## Ti2WGe6 (space group C222), +3% biaxial strain in the (001) plane
DFT-PBEsol results
calculated VBM–CBM gap: 0.0 eV

## w-boron nitride (space group P6_3mc, No. 186)
DFT-HSE06 results
calculated VBM–CBM gap: 6.5 eV
experiment: BN (phase not stated): band gap 6.4 eV (300 K, indirect)

## Li5NCl2 (space group R-3m), +1.5% uniaxial strain along [1-100]
DFT-HSE06 results
calculated VBM–CBM gap: 3.1 eV

## Ta3Hf2V3C8 (space group Pm, No. 6), (100) in-plane biaxial strain of +2%
r²SCAN+rVV10 results
calculated VBM–CBM gap: 0.0 eV

## GaInSe2, atomically thin sheet
PBE+D3 results
calculated VBM–CBM gap: 1.6 eV

## In2GaAlSbAs3 (space group Pmm2), +2% uniaxial strain along [010], other dimensions held
PW91 results
calculated VBM–CBM gap: 0.0 eV

## SnTi2O6 (space group C222, No. 21)
DFT-PBEsol results
calculated VBM–CBM gap: 3.6 eV

## MgCd2MnS4 (space group Pm), +5.4% shear strain between [100] and [001]
DFT-HSE06 results
calculated VBM–CBM gap: 2.5 eV

## Ga2InN3 (space group P3m1, No. 156)
DFT-HSE06 results
calculated VBM–CBM gap: 1.4 eV

## Mg6S3SeTe2 (space group P3m1)
DFT (LDA) results
calculated VBM–CBM gap: 1.3 eV

## neodymium aluminum oxide (NdAlO3) (space group R-3c, No. 167)
HSEsol results
calculated VBM–CBM gap: 5.0 eV

## Cd2Sc (space group I4_1/amd, No. 141)
DFT (LDA) results
calculated VBM–CBM gap: 0.0 eV

## Al3AsSb2 (space group P3m1, No. 156)
PBE0 results
calculated VBM–CBM gap: 1.7 eV

## AlGa2N3 (space group P3m1, No. 156), ordering with P3m1 symmetry, 17% of pairs unlike
DFT-HSE06 results
calculated VBM–CBM gap: 3.7 eV
experiment: AlGa2N3 (alloy, P63mc): band gap 4.09 eV (film, photoluminescence peak)

## CdSnSe2, atomically thin sheet, uniaxial Δa/a0 = +3% at fixed transverse dimensions, with a the shortest lattice vector
HSE06@PBE results
calculated VBM–CBM gap: 1.8 eV

## SnZrS4 (space group P2/m, No. 10), uniaxially strained by -2% along [001]
DFT-HSE06 results
calculated VBM–CBM gap: 0.7 eV